Computed values

| Formula | Space group | System | Theory | Result | lab value |
|---|---|---|---|---|---|
| aluminum orthovanadate (AlVO₄) | P-1 | - | DFT-HSE06 | average volume per atom 11.8 Å³ per atom | - |
| ZnMnS₂ | P3m1 | - | the RPA on the spins' coupling (on r2SCAN+U's orbitals) | energy of antiparallel relative to parallel spins in the random phase approximation -71 meV per magnetic atom; RPA superexchange coupling across one anion -17.7 meV | - |
| bismuth magnesium titanate (Bi₂MgTiO₆) | R3 | - | r2SCAN+rVV10 | average volume per atom 12.4 Å³ per atom | - |
| PaC | Fm-3m | - | DFT-r2SCAN | shear modulus of elasticity 85 GPa; elastic modulus (E) 220 GPa | - |
| alpha-magnesium sulphate | - | (112) facet | DFT-r2SCAN | surface energy 0.49 J/m2 | - |
| CaLa2H8 | Immm | - | DFT-r2SCAN | D_calc 4.25 g/cm3; decomposition energy (negative if stable) 6 meV/atom; energy of cohesion 3.29 eV per atom | - |
| GaPSe₂S₂ | P222 | - | DFT-HSE06 | calculated electronic band gap 2.41 eV | - |
| Sc₃Ag₄Al₄ | Immm | - | derived from r2SCAN and from the RPA on the volume (on r2SCAN's orbitals) | RPA-induced shrinkage 0.1 % | - |
| ZrMn₆Si₆ | P6/mmm | - | DFT-r2SCAN | shear modulus of elasticity 132 GPa; elastic modulus (E) 315 GPa | - |
| CdNi₂O₄ | I4₁/amd | - | r2SCAN+U | largest site-resolved magnetic moment 1.03 μ_B; magnetization 0.30 T; energy gain of the FM state over the most stable alternative spin configuration 2 meV per magnetic atom | - |
| beta-silicon nitride | P6₃/m | - | DFT-HSE06 | calculated minimum direct band gap 6.00 eV | Si3N4 (cubic spinel, Fd-3m): band gap = 4.8 eV (powder, soft X-ray absorption and emission spectroscopy) |
| cubic nickel monoxide | - | - | spin-polarised G₀W₀@HSE06 | E(lowest unoccupied d) − E_CBM (G₀W₀/HSE06) 0.54 eV | - |
| TaFeSi₂ | Pbam | - | DFT-r2SCAN | formation energy from the elements -0.43 eV per atom | - |
| CrOs₃ | P6₃/mmc | (10-12) facet | DFT-r2SCAN | work function 4.70 eV | - |
| GaV3O9 | C2/c | - | DFT-r2SCAN | bulk elastic modulus 44 GPa | - |
| Mg₂Mn₃O₇ | P-1 | - | PBEsol+DMFT at 600 K, paramagnetic | largest instantaneous local magnetic moment along one axis from DMFT 3.97 μ_B; largest long-lived local moment along one axis in paramagnetic DMFT 3.89 μ_B; DMFT spectral gap in the paramagnetic state 1.3 eV | - |
| In₃AlN₄ | Cm | (010) facet | DFT-r2SCAN | surface energy 1.54 J/m2 | - |
| MnFeB₂ | Amm2 | - | r2SCAN+DMFT at 600 K with a fixed double counting, paramagnetic | DMFT spectral gap in the paramagnetic state 0.0 eV; largest instantaneous local magnetic moment along one axis from DMFT 2.19 μ_B; largest long-lived local moment along one axis in paramagnetic DMFT 1.16 μ_B | - |
| Zr₂Se₃S₃ | Pm | - | r2SCAN+rVV10 | average volume per atom 22.9 Å³ per atom | - |
| Fe₇Ni₃ | C2/m | - | DFT-r2SCAN | largest site-resolved magnetic moment 2.99 μ_B; magnetization 2.23 T; absolute spin polarisation at the Fermi level 60 %; energy gain of the FM state over the most stable alternative spin configuration 77 meV per magnetic atom | Fe0.7Ni0.3 (alloy): saturation moment per atom = 2.272 μB (2 K, mean moment, mainly bcc with minor fcc before annealing) |
| K2SiAs2 | Ibam | - | a photovoltaic cell's simulation (drift-diffusion, with HSE06's gap and AMSET on r2SCAN's bands) | PV cell efficiency (lamp illumination) 6.37 %; PV cell fill factor in lamplight 73 %; I_sc per watt of incident lamp light 130 mA/W; open-circuit voltage under lamp illumination 0.67 V | - |
| MgZr4Co2In4 | P2/m | no spin | DFT-r2SCAN | formation energy from the elements -0.34 eV per atom | - |
| perovskite scandium chromite | - | - | r2SCAN+U | formation energy from the elements -3.14 eV per atom | - |
| Cu₃MgFe₂O₈ | R-3m | - | DFT-r2SCAN | shear modulus of elasticity 58 GPa; elastic modulus (E) 158 GPa | - |